DFT results

Task: estimate the DFT (PBEsol) result for orthorhombic Zr4N (Cmmm, no. 65).
Answer: lowest ω_opt(Γ) (< 0 if imaginary) 34.01 cm⁻¹

Task: estimate the hybrid DFT (HSE06) result for tetragonal RuS2 (P4_2/mnm, no. 136).
Answer: lowest ω_opt(Γ) (< 0 if imaginary) -44.84 cm⁻¹

Q: What does DFT (PBEsol) give for monoclinic K2Na2ZrS3Se (Cm, no. 8)?
A: The lowest ω_opt(Γ) (< 0 if imaginary) is 54.55 cm⁻¹, the average high-frequency dielectric constant is 3.051 and the n_avg (long-wavelength limit, mean over directions) is 1.747.

Task: estimate the PET-OMat-S+D3(BJ) (machine-learned potential) result for rhombohedral SbN9 (R-3, no. 148) (at 8 gigapascals).
Answer: lowest ω_opt(Γ) (< 0 if imaginary) 55.10 cm⁻¹

Q: What does HSE03 give for tetragonal NbVAu2 (P4/mmm, no. 123) (+1.5% (110) biaxial strain, out-of-plane dimension fixed)?
A: The lowest ω_opt(Γ) (< 0 if imaginary) is 62.27 cm⁻¹.

Q: What does DFT (PBEsol) give for tetragonal ordered YSc0.5In0.5N2 (I4/mmm, no. 139)?
A: The lowest ω_opt(Γ) (< 0 if imaginary) is 101.2 cm⁻¹.

Task: estimate the DFT (PBEsol) result for monoclinic ordered CdPbSe0.5S1.5 (C2, no. 5) (at the lattice parameters of Cd2Hg2SeS3).
Answer: lowest ω_opt(Γ) (< 0 if imaginary) -53.42 cm⁻¹

Task: estimate the HSE12s result for tetragonal EuAgSF (P4/nmm, no. 129).
Answer: lowest ω_opt(Γ) (< 0 if imaginary) 41.12 cm⁻¹

Task: estimate the hybrid DFT (HSE06) result for tetragonal K2ZnCl4 (I4/mmm, no. 139).
Answer: lowest ω_opt(Γ) (< 0 if imaginary) 53.28 cm⁻¹

Q: What does hybrid DFT (HSE06) give for GaVO4 (Fd-3m)?
A: The lowest ω_opt(Γ) (< 0 if imaginary) is 119.0 cm⁻¹.

Q: What does DFT (r2SCAN) give for tetragonal Cs2AuH5 (I4mm, no. 107)?
A: The lowest ω_opt(Γ) (< 0 if imaginary) is 49.35 cm⁻¹, the average high-frequency dielectric constant is 2.945 and the n_avg (long-wavelength limit, mean over directions) is 1.716.

Task: estimate the DFT (PBEsol) result for rhombohedral SrTiO3 (R3c, no. 161).
Answer: lowest ω_opt(Γ) (< 0 if imaginary) 22.01 cm⁻¹, average high-frequency dielectric constant 6.142, n_avg (long-wavelength limit, mean over directions) 2.478 and birefringence n_∥ − n_⊥ relative to the optic axis -0.033
Experiment gives SrTiO3 (Pm-3m) a refractive index of 2.41 (visible light). Experiment gives SrTiO3 (cubic perovskite, Pm-3m) an electronic permittivity of 5.1 (single crystal, ellipsometry). Experiment gives SrTiO3 (phase not stated) a size of the birefringence of 0.001 (single crystal, 99% 18O-substituted, ferroelectric, approximate low-temperature maximum, zero field, rotating analyzer).

Task: estimate the DFT (r2SCAN) result for rhombohedral ordered Hg0.2Zn0.8S0.2Te0.8 (R3m, no. 160) (uniaxially strained by +1% along [1-100], zero transverse strain).
Answer: lowest ω_opt(Γ) (< 0 if imaginary) 19.54 cm⁻¹

Task: estimate the DFT (PBEsol) result for Hf4GaGeC2 (P-6m2).
Answer: lowest ω_opt(Γ) (< 0 if imaginary) 55.99 cm⁻¹, e-ph resistivity at room temperature (I ∥ ab) 17.77 uOhm cm, phonon-limited resistivity along the c axis at room temperature 30.48 uOhm cm, e-ph coupling constant 0.321 and mean free path of electrons at room temperature 9.116 nm

Task: estimate the DFT (PBEsol) result for trigonal Au2In2Sb (P-3m1, no. 164) (uniaxial strain ε = -4.5% along [11-20]).
Answer: lowest ω_opt(Γ) (< 0 if imaginary) 50.73 cm⁻¹

Q: What does DFT (r2SCAN) give for L12 TaRh3 (Pm-3m, no. 221) (uniaxially strained by +2.4% along [001], zero transverse strain)?
A: The lowest ω_opt(Γ) (< 0 if imaginary) is 108.2 cm⁻¹.